First-principles data

formula	space group	system	functional	remark	result	experiment
CoAu2NiIn	P3m1	-	r2SCAN	doubtful: it includes the strain energy of another functional's geometry	formation enthalpy 0.2 eV per atom	-
C2H6N10S2	P-1	-	r²SCAN+D3(BJ)	-	direction-averaged hole mass mh (harmonic mean) 1.490 mₑ	-
Mn2GeCl6	P-31m	-	rev-vdW-DF2	-	softest optical mode frequency at q = 0 (negative if unstable) 45.92 1/cm	-
Nb3Ru4Al	R-3m	-	optB88-vdW	doubtful: it includes the strain energy of another functional's geometry	formation enthalpy -0.4 eV per atom	-
NiPtAu2Ag4	Pm	-3% biaxial strain in the (001) plane	r2SCAN	-	density of states within about 0.2 eV of the Fermi energy 0.428 states/eV per atom; energy relative to the unstrained structure 25.96 meV/atom; ⟨σ∥⟩ (tension positive) -9.172 GPa	-
BiTaO4	P2/c	-	r2SCAN	-	S-wave velocity of the polycrystalline material 2.496 km/s; Debye temperature ΘD from the average sound velocity 349.8 K	-
hexagonal SrNiO3	P63/mmc	-1.5% uniaxial strain along [1-100]	PBEsol	-	computed bandgap energy 1.0 eV	-
Rh2Cu2Zn	R-3m	-	PBEsol	-	B0 194 GPa	-
Au2Sn	Fm-3m	-	HSE06	-	computed bandgap energy 0.0 eV	-
TaW2Pt	Fm-3m	-	HSE06	doubtful: it includes the strain energy of another functional's geometry	formation enthalpy 0.2 eV per atom	-
ZrRuFeSn	F-43m	-	PBEsol	-	stiffness matrix element C44 102.5 GPa; VRH Poisson's ratio 0.281; vL (polycrystal) 5.877 km/s; S-wave velocity of the polycrystalline material 3.246 km/s; Debye temperature ΘD from the average sound velocity 431.1 K	-
MgFeIr2	Fm-3m	-	PBEsol	-	softest optical mode frequency at q = 0 (negative if unstable) 145.8 1/cm	-
Sr2CdGeN	P21/m	on the lattice of Sr2ZnGeN	r2SCAN	-	density of states within about 0.2 eV of the Fermi energy 0.412 states/eV per atom; Hill shear modulus 28.23 GPa; Hill-averaged Young's modulus 74.10 GPa; VRH Poisson's ratio 0.312; vL (polycrystal) 4.399 km/s; S-wave velocity of the polycrystalline material 2.298 km/s	-
GdKS2	R-3m	-	r2SCAN	-	largest on-site spin moment 6.767 μB	-
InAl2N2P	P3m1	-	r2SCAN	-	density of states within about 0.2 eV of the Fermi energy 0.057 states/eV per atom	-
IrRhSi2	P2_1/m	+1% biaxial strain in the (010) plane	r2SCAN	-	energy relative to the unstrained structure 2.836 meV/atom; ⟨σ∥⟩ (tension positive) 3.345 GPa	-
MoCo3Si4	R3	-	MACE-MPA-0 (machine-learned potential)	-	Hill shear modulus 103.8 GPa; Hill-averaged Young's modulus 266.2 GPa; stiffness matrix element C11 324.4 GPa; stiffness matrix element C12 126.8 GPa; stiffness matrix element C13 140.2 GPa; stiffness matrix element C33 383.8 GPa	-
InGaAl3Sb5	Cm	-0.8% biaxial strain in the (001) plane	HSE06	-	computed direct band gap 1.399 eV	-
Ga3BN2P2	P3m1	-	r2SCAN	-	density of states within about 0.2 eV of the Fermi energy 0.046 states/eV per atom	-
L12 PtCu3	-	+3% uniaxial strain along [110]	HSE06	-	computed bandgap energy 0.0 eV	unstrained PtCu3 (ordered L1_2, Pm-3m): band gap 0 eV (metallic, no gap)
Ti3CrC4	R-3m	-	r2SCAN	-	density of states within about 0.2 eV of the Fermi energy 0.316 states/eV per atom; spin polarisation in the vicinity of the Fermi level 51.56 %; largest on-site spin moment 1.883 μB	-
Co3Sn2Sb	P4/mmm	-	PET-OMat-S (machine-learned potential)	-	formation enthalpy 0.2 eV per atom	-
TiSn3SSe7	P3m1	at 4 GPa	r²SCAN+D3(BJ)	doubtful: the gap is so narrow that the bands may be crossed or inverted	computed direct band gap 0.434 eV	-
C40 CrSi2	P6_222	-1% uniaxial strain along [0001]	PBEsol	without LO-TO splitting	highest-frequency Γ mode without LO–TO splitting 491 1/cm	unstrained CrSi2 (P6422): highest zone-centre phonon 456 cm⁻¹ (single crystal, 295 K, circularly polarised Raman)
Hf3Sn2O10	R-3m	-	PET-OMat-S (machine-learned potential)	-	stiffness matrix element C44 156.8 GPa; VRH Poisson's ratio 0.322; vL (polycrystal) 6.034 km/s; S-wave velocity of the polycrystalline material 3.089 km/s; Debye temperature ΘD from the average sound velocity 461.9 K	-
Ga2Al3P5	R3m	-	HSE06	-	computed bandgap energy 2.3 eV	-
C32H22CuN8O4S4	P1	at 2 GPa	rVV10	doubtful: the gap is so narrow that the bands may be inverted	electron band mass 2.40 mₑ	-
Pt3CuAl4	Pmmm	-	r2SCAN	-	volume per atom 14 Å³/atom	-
MnSiN2	R-3m	-	PBEsol+DMFT	not the ground state	largest paramagnetic-state d-shell local moment at long times 2.863 μB; maximum instantaneous local moment of a d shell 3.127 μB	-
Ta2Cu3	I4/mmm	-	HSE06	-	computed bandgap energy 0.0 eV	-
Rh3IrAl4	P4/mmm	at 5 GPa	PBEsol	-	computed bandgap energy 0.0 eV	-
YSc4N5	R-3m	-	MACE-MPA-0 (machine-learned potential)	-	softest optical mode frequency at q = 0 (negative if unstable) 112.8 1/cm	-